First-principles data

Within DFT (PBEsol), Mg3CdO4 (P-43m) is found to have a polycrystalline longitudinal elastic wave velocity vl of 6.439 km/s, a transverse sound velocity vt of the polycrystalline aggregate of 3.042 km/s and a Debye temperature from elastic constants of 434.6 K.
Within SevenNet-l3i5 (machine-learned potential), In4Al4P4Sb3As (Cm) is found to have a polycrystalline longitudinal elastic wave velocity vl of 4.515 km/s, a transverse sound velocity vt of the polycrystalline aggregate of 2.433 km/s and a Debye temperature from elastic constants of 268.5 K.
When InN (P63mc) is measured, the Debye temperature is 660 K (298 K). InN (F-43m) was studied in PET-OMAD-S (machine-learned potential), where its polycrystalline longitudinal elastic wave velocity vl equals 5.382 km/s, its transverse sound velocity vt of the polycrystalline aggregate equals 2.739 km/s and its Debye temperature from elastic constants equals 366.2 K.
Sr4SeS3 (Pm-3m) was studied in DFT (PBE), where its polycrystalline longitudinal elastic wave velocity vl equals 4.811 km/s, its transverse sound velocity vt of the polycrystalline aggregate equals 2.855 km/s and its Debye temperature from elastic constants equals 307.4 K.
As measured, Ge (Fd-3m) has a longitudinal speed of sound of 5400 m/s (low frequency), a transverse speed of sound of 3.1 km/s (293 K) and a Debye temperature of 370 K (diamond, 0 K). α-Ge was studied in GFN1-xTB (tight binding), where its polycrystalline longitudinal elastic wave velocity vl equals 4.768 km/s, its transverse sound velocity vt of the polycrystalline aggregate equals 2.550 km/s and its Debye temperature from elastic constants equals 292.4 K.
As measured, PbTe (Fm-3m) has a longitudinal speed of sound of 2900 m/s (NaCl type), a transverse speed of sound of 1.61 km/s (rock-salt, ultrasonic) and a Debye temperature of 176.7 K (rock salt, 0 K, from elastic constants, ultrasonic wave velocity). Within DFT-LDA, rocksalt PbTe (Fm-3m) is found to have a polycrystalline longitudinal elastic wave velocity vl of 3.230 km/s, a transverse sound velocity vt of the polycrystalline aggregate of 1.895 km/s and a Debye temperature from elastic constants of 196.9 K.
When CuBr (F-43m) is measured, the longitudinal speed of sound is 3.33 km/s (single crystal, low temperature, resonant Brillouin scattering) and the Debye temperature is 163 K (from elastic constants, from the elastic constants measured by Hanson et al.). Within DFT (PBEsol), gamma-CuBr (F-43m) is found to have a polycrystalline longitudinal elastic wave velocity vl of 3.623 km/s, a transverse sound velocity vt of the polycrystalline aggregate of 1.526 km/s and a Debye temperature from elastic constants of 184.0 K.
Within DFT (PBEsol), Al6AsP3Sb2 (C2) is found to have a polycrystalline longitudinal elastic wave velocity vl of 5.986 km/s, a transverse sound velocity vt of the polycrystalline aggregate of 3.322 km/s and a Debye temperature from elastic constants of 384.4 K.